compound; symmetry; case; theory; result; experiment
orthorhombic Be2B2O5; Pna2_1; -; DD-r2SCANH; DD-r²SCANH direct–fundamental gap difference E_g,dir − E_g 0.46 eV; -
orthorhombic MgMnS2; P222_1; -; DFT (r2SCAN); cell volume per atom 17.5 Å3/atom; -
orthorhombic K2TiN2; Ibam; spin polarisation off; r2SCAN+rVV10; calculated smallest direct band-gap energy E_g,dir 2.02 eV; -
LiMnTe2; Pnnm; -; r2SCAN with spin-orbit coupling in second variation; orbital contribution μ_L to the moment of the most magnetic atom in r²SCAN 0.043 μB; -
LiAuTe4; P2/c; -; r2SCAN+rVV10; E_form -0.30 eV atom⁻¹; -
L12 Pt3Ga; -; -; DFT (PBE); cell volume per atom 15.3 Å3/atom; Pt3Ga (P4/mbm): volume 14.76 Å³/atom (diffraction)
orthorhombic (SO2)(Cl2)2; Fdd2; -; r2SCAN+D4; cell volume per atom 25.0 Å3/atom; -
tetragonal YPt4Be4; P4/nmm; -; DFT (r2SCAN); net magnetization 0.00 μ_B/atom; -
cubic ScNi4Au; F-43m; -; DFT (r2SCAN); "density ρ 10.23 g/cc; decomposition energy (negative if stable) -18 meV/atom; cohesive energy E_c 4.72 eV atom⁻¹; total DOS at the Fermi energy 0.85 per eV per atom"; -
tetragonal CuSO4 (copper sulfate); P4/n; double counting: following, kelvin: 600; PBEsol+DMFT at 600 K; proportion of states on the magnetic ions at the poorer edge of the DMFT band gap, defined as 0 if the gap is absent or set by a broad band 46 %; -
tetragonal CsAlGe3O8; P4_2/m; -; r2SCAN+rVV10; calculated smallest direct band-gap energy E_g,dir 3.85 eV; -
LiCoVO4; Imma; -; r2SCAN+U; "density ρ 4.27 g/cc; decomposition energy (negative if stable) 0 meV/atom"; LiCoVO4 (spinel, Fd-3m): density 4.238 g/cm³ (X-ray density)
orthorhombic NaCuF3 (sodium copper trifluoride); Pbam; -; DFT (r2SCAN); calculated E_g 1.28 eV; -
monoclinic LiCaGaN2; P2_1/c; -; r2SCAN+rVV10; calculated E_g 2.81 eV; -
monoclinic KV2SiO6; Cc; -; r2SCAN+U; density ρ 3.58 g/cc; -
cubic Ba3Ir4Pb4; I-43m; -; DFT (r2SCAN); cell volume per atom 26.9 Å3/atom; -
monoclinic Sr2MnIF5; C2/m; element: Mn; r2SCAN+U+V (U and V by linear response); largest magnetic moment on any atom calculated with r2SCAN+U+V 4.17 μB; -
VAu3; Pm-3m; -; DFT (PBE); "density ρ 15.24 g/cc; decomposition energy (negative if stable) 113 meV/atom; cohesive energy E_c 3.55 eV atom⁻¹; total DOS at the Fermi energy 1.03 per eV per atom"; -
hexagonal HfTaAl3C4; P-6m2; -; DFT (PBE); E_form -0.36 eV atom⁻¹; -
Ni3IrO6; R-3; -; r2SCAN+U; "largest atom-resolved magnetic moment 1.61 μB; J_s 0.34 T; energetic preference for ferromagnetism over the lowest-lying alternative ordering -37 meV per magnetic atom"; -
cubic Ni5Co4S8; F-43m; -; DFT (PBE); calculated E_g 0.00 eV; -
orthorhombic AlHTe; Pmn2_1; -; hybrid DFT (HSE06); calculated E_g 3.29 eV; -
Co5H; C2/c; -; DFT (r2SCAN); cell volume per atom 9.2 Å3/atom; -
La2WO6; I-42m; -; DFT (PBE); net magnetization 0.00 μ_B/atom; -
tetragonal V2SI2; I4/mmm; -; r2SCAN+rVV10; net magnetization 0.00 μ_B/atom; -
PbOs2O6; Amm2; -; DFT (r2SCAN); "density ρ 9.47 g/cc; cohesive energy E_c 5.14 eV atom⁻¹"; -
rhombohedral Ag3PO4 (silver phosphate); R3m; -; DFT (r2SCAN); "density ρ 6.14 g/cc; cohesive energy E_c 4.12 eV atom⁻¹"; Ag3PO4 (cubic, P-43n): density 6.37 g/cm³ (298 K)
tetragonal Rh4AgZn5; P4/m; -; DFT (r2SCAN); bulk modulus B 174 GPa; -
MgNi4O5; R-3m; -; r2SCAN linear response, Monte Carlo; T_N (linear response) 358 K; -
trigonal SrSn2N2; P-3m1; -; DFT (r2SCAN); calculated E_g 1.35 eV; -
K2Ni3S4; Fmmm; -; r2SCAN+rVV10; "density ρ 3.49 g/cc; decomposition energy (negative if stable) -56 meV/atom; cohesive energy E_c 4.07 eV atom⁻¹"; -
monoclinic NaSr2OsO6; P2_1/c; -; DFT (r2SCAN); "largest atom-resolved magnetic moment 0.42 μB; J_s 0.09 T; unsigned degree of spin polarisation at E_F 100 %; energetic preference for ferromagnetism over the lowest-lying alternative ordering 6 meV per magnetic atom"; -